Calculated properties

We ran revPBE+SOC on Pb3Ge2Sn (P3m1, no. 156) and found that its volume per atom is 37 Å³/atom. When In4PAs3 (Pmm2, no. 25) is calculated with GFN1-xTB (tight binding), the volume per atom is 28 Å³/atom. We ran DFT-r2SCAN on SnSi3Ge4 (P-4m2, no. 115) (+1.6% uniaxial strain along [001]) and found that its volume per atom is 23 Å³/atom. When Al2NP (P3m1) is calculated with PET-MAD-S 1.6 (machine-learned potential), the volume per atom is 15 Å³/atom. When Li8MgMn3Ir4 (P-42m, no. 111) is calculated with DFT-PBE, the volume per atom is 14 Å³/atom. We ran rev-vdW-DF2 on WSeTe (P-6m2, no. 187) (P-6m2 order with 7% unlike pairs) and found that its volume per atom is 23 Å³/atom. We ran PET-OMat-S (machine-learned potential) on MgLi2SiS4 (Pmn2_1, no. 31) and found that its volume per atom is 20 Å³/atom. We ran PET-OMat-S (machine-learned potential) on Al2AsP (P3m1) and found that its volume per atom is 22 Å³/atom. We ran DFT-PBEsol on CdSnO3 (C2/m, no. 12) and found that its volume per atom is 14 Å³/atom. When NiAgAl3 (P3m1, no. 156) (+2.4% biaxial strain in the (0001) plane) is calculated with EAM (force field) (remark: doubtful: it relaxed to a cell whose proportions differ from the given one's by over 8%), the volume per atom is 17 Å³/atom. We ran rigid-ion Morse (force field) on Mn2NiO3 (P-3m1, no. 164) and found that its volume per atom is 10 Å³/atom. When Al2Sn2O7 (C2/m, no. 12) is calculated with vdW-DF-C09 (remark: doubtful: it relaxed to a cell whose proportions differ from the given one's by over 8%), the volume per atom is 13 Å³/atom. We ran PET-OMAD-S (machine-learned potential) on CaCd2Sb2 (P-3m1, no. 164) and found that its volume per atom is 28 Å³/atom. In experiments on it, the volume is 28.44 Å³/atom (diffraction). We ran DFT-r2SCAN on SrAl2HfO6 (I-42m, no. 121) and found that its volume per atom is 10 Å³/atom. When AlBN2 (Pmm2, no. 25) (at 4 GPa) is calculated with rev-vdW-DF2, the volume per atom is 11 Å³/atom. We ran DFT-PBEsol on Y4PO4I (C2/m, no. 12) and found that its volume per atom is 18 Å³/atom. When TiMoN2 (P-6m2) (at 4 GPa) is calculated with DFT-PBEsol, the volume per atom is 9 Å³/atom. We ran SevenNet-0 (machine-learned potential) on ZnGeN2 (R3m, no. 160) and found that its volume per atom is 12 Å³/atom. Experimentally, ZnGeN2 (Pna21) has a volume of 11.40 Å³/atom (diffraction). We ran CHGNet 0.3.0 (machine-learned potential) on GeSiO4 (C2, no. 5) and found that its volume per atom is 17 Å³/atom. We ran DFT-PBE on η-Mo3Co3C and found that its volume per atom is 12 Å³/atom. When rock-salt SnTe (Fm-3m, no. 225) is calculated with PET-OMat-S (machine-learned potential), the volume per atom is 33 Å³/atom. Experiment gives it a volume of 31.11 Å³/atom (diffraction). When NbVP2 (Imm2, no. 44) (-4.5% biaxial strain in the (001) plane) is calculated with SevenNet-0 (machine-learned potential), the volume per atom is 14 Å³/atom. When InGaZnO4 (R3m, no. 160) (-1% uniaxial strain along [11-20]) is calculated with DFT-PBEsol, the volume per atom is 12 Å³/atom. We ran MEAM (force field) on B2 FeAl (at 7.5 GPa) and found that its volume per atom is 12 Å³/atom. As measured, FeAl (Pm-3m) at ambient pressure has a volume of 12.32 Å³/atom (diffraction).